Simulation summary

When CuNiF6 in R-3 is calculated with PBE, the energy of formation is -1.48 eV/atom.

When NaEu₂ReH₆ in Fm-3m, cubic is calculated with r2SCAN, the energy of formation is -0.47 eV/atom.

We ran r2SCANh on Zn₂Al₃As₃Te₂ in Imm2, orthorhombic and found that its energy of formation is -0.61 eV/atom.

We ran optB86b-vdW on PON in I212121 and found that its energy of formation is -1.19 eV/atom. Experimentally, PON (alloy, I-42d) has a formation enthalpy of -371.7 kJ/mol (298 K, high-temperature solution calorimetry in sodium molybdate melt).

We ran r2SCAN on TiCo₄Be₂Si in I4/mmm, tetragonal and found that its energy of formation is -0.35 eV/atom.

We ran r2SCAN+rVV10 on RbMnP in P4/nmm, tetragonal and found that its energy of formation is -0.66 eV/atom.

We ran r2SCAN+rVV10 on K₂HfI₆ in I4/m, tetragonal and found that its energy of formation is -1.34 eV/atom.

We ran r2SCAN+rVV10 on AgIn2AsSe2 in I-4m2 and found that its energy of formation is -0.44 eV/atom.

We ran r2SCAN on K₂LiGaF₆ in Fm-3m, cubic and found that its energy of formation is -3.12 eV/atom.

We ran r2SCAN+rVV10 on CsTlY₂Te₄ in P2/m, monoclinic and found that its energy of formation is -1.42 eV/atom.

When ordered Zr₀.₅Ti₀.₅Te₂ in P2/m, monoclinic is calculated with r2SCAN, the energy of formation is -0.93 eV/atom.

When BiSbO₃ in R3m, rhombohedral is calculated with PBE, the energy of formation is -1.21 eV/atom.

When CsMgScF6 in F-43m is calculated with r2SCAN, the energy of formation is -3.79 eV/atom.

We ran r2SCAN+rVV10 on W3ReC3 in P63mc and found that its energy of formation is -0.12 eV/atom.

We ran r2SCAN on Hf₃Co₂CuSn₃ in P3m1, trigonal and found that its energy of formation is -0.40 eV/atom.

When AgFeCl₆ in P2₁/m, monoclinic is calculated with r2SCAN+U+rVV10, the energy of formation is -0.60 eV/atom.

When RbFeTe₂O₈ in C2/m, monoclinic is calculated with r2SCAN+U, the energy of formation is -1.29 eV/atom.

When cubic BaPtAs is calculated with r2SCAN+rVV10, the energy of formation is -1.15 eV/atom.

When FeSn(BO₃)₂ in R-3, rhombohedral is calculated with r2SCAN+U, the energy of formation is -2.26 eV/atom.

We ran r2SCAN+U on TlCrCl3 in C2221 and found that its energy of formation is -1.29 eV/atom.

When Cs₄Mn₃V₄O₁₅ in R-3, rhombohedral is calculated with r2SCAN+U, the energy of formation is -2.33 eV/atom.

We ran HSE06 on Na₂HgSnTe₄ in I-42m, tetragonal and found that its energy of formation is -0.54 eV/atom.

When LuCo₄B in P6/mmm, hexagonal is calculated with r2SCAN, the energy of formation is -0.24 eV/atom.

We ran r2SCAN on cubic strontium chromite and found that its energy of formation is -2.68 eV/atom.